Computed values

tetragonal NbP (niobium monophosphide) (I41md) by DFT (PBEsol) => elastic constant C44 111.7 GPa, Poisson's ratio (Hill average) 0.261, longitudinal speed of sound in a polycrystal 7.343 km/s, transverse speed of sound in a polycrystal 4.176 km/s, elastic Debye temperature 553.8 K; vs lab value: C44 109 GPa (tetragonal non-centrosymmetric, single crystal, 77 K, ultrasound pulse-echo)